## Hf4ON (Cmmm)
SevenNet-0 (machine-learned potential) results
energy of formation: -1.45 eV per atom

## ordered Al₀.₇₅Ga₀.₂₅As₀.₂₅Sb₀.₇₅ (Pmm2, orthorhombic)
PBEsol results
Vickers hardness (empirical estimate): 4.732 GPa
longitudinal speed of sound in a polycrystal: 4.686 km/s
transverse speed of sound in a polycrystal: 2.646 km/s
elastic Debye temperature: 290.6 K

## LiCNS (R3m)
PET-OMAD-S (machine-learned potential) results
bulk modulus: 16 GPa

## As2 Cd1 O6 Pb1 (R3, rhombohedral)
PBEsol results
elastic constant C33: 39.79 GPa
elastic constant C44: 8.16 GPa
Poisson's ratio (Hill average): 0.315
longitudinal speed of sound in a polycrystal: 2.997 km/s
transverse speed of sound in a polycrystal: 1.559 km/s
elastic Debye temperature: 204.4 K

## NaAuC2 (P4/mmm)
r2SCAN results
volume: 18.0 Å³ per atom

## ordered Ga₁.₅Al₀.₅NP (Cm, monoclinic), +1.5% axial strain in the [010] direction
PBEsol results
remark: without LO-TO splitting
top optical phonon: 562 cm⁻¹

## BGaAl3As5 (Imm2)
SevenNet-0 (machine-learned potential) results
bulk modulus: 67 GPa

## TeSO6 (R-3)
PET-MAD-S 1.6 (machine-learned potential) results
volume: 9.5 Å³ per atom

## C₅H₃ClN₂O₂ (P1, triclinic), at 4 GPa
HSE06+D3(BJ) results
lowest optical phonon at the zone centre (negative if imaginary): 78.67 cm⁻¹

## 3R-tungsten diselenide (R3m, rhombohedral), +1% isotropic strain within the (0001) plane
HSE06+D3(BJ) results
volume: 19.2 Å³ per atom
experiment: unstrained WSe2 (P63/mmc): volume = 20.26 Å³/atom (diffraction)

## gamma titanium aluminide
PBEsol results
volume: 15.8 Å³ per atom

## ditungsten carbide (W₂C) (P3̄1m, trigonal)
HSE06 results
density of states within about 0.2 eV of the Fermi level: 0.465 states/eV per atom

## ZnSnSb2 (I-42d)
r2SCAN results
volume: 31.5 Å³ per atom

## Pb1 Se5 Zn4 (Imm2, orthorhombic)
LDA results
energy of formation: -0.55 eV per atom

## tetragonal lead titanate (P4mm, tetragonal)
PBEsol on HSE06 bands with spin–orbit coupling results
hole mobility at 300 K (mean over directions): 61.37 cm²/(V s)
hole mobility at 300 K (in the basal plane): 76.58 cm²/(V s)
hole mobility at 300 K (along c): 30.94 cm²/(V s)
hole mobility at 300 K (in the strained plane, on average): 53.76 cm²/(V s)
hole mobility at 300 K (normal to the strained plane): 76.58 cm²/(V s)

## HfTi3S3Se5 (Pm)
rVV10 results
energy of formation: -1.26 eV per atom

## ordered K₀.₅Na₀.₅TlI₂ (P2/m, monoclinic)
revM11 results
calculated smallest direct gap: 7.684 eV

## zirconium nitride (ZrN) (P6̄2m, hexagonal)
r2SCAN results
lowest optical phonon at the zone centre (negative if imaginary): 131.1 cm⁻¹

## Ge2 In1 Te3 (P3̄m1, trigonal)
HSE06 results
calculated band gap: 0.00 eV

## As1 Cu3 Se2 Te2 (C2, monoclinic), +2% axial strain in the [001] direction
TASK results
density of states within about 0.2 eV of the Fermi level: 0.255 states/eV per atom

## Al1 Mo1 N2 Ti2 (Imm2, orthorhombic)
PBEsol results
density of states within about 0.2 eV of the Fermi level: 0.636 states/eV per atom
shear modulus (Hill average): 80.39 GPa
Young's modulus (Hill average): 212.7 GPa
Poisson's ratio (Hill average): 0.323
longitudinal speed of sound in a polycrystal: 7.301 km/s
transverse speed of sound in a polycrystal: 3.732 km/s

## ordered Si₀.₅Ge₀.₃₇₅Sn₀.₁₂₅ (P3m1, trigonal)
MACE-MPA-0 (machine-learned potential) results
lowest optical phonon at the zone centre (negative if imaginary): 56.79 cm⁻¹

## Hf1 Ni1 Si4 Ti2 (Pm, monoclinic)
PET-OMat-S (machine-learned potential) results
volume: 15.4 Å³ per atom

## Ba1 Eu4 Na1 (P4/mmm, tetragonal)
PET-OMat-S (machine-learned potential) results
energy of formation: 0.04 eV per atom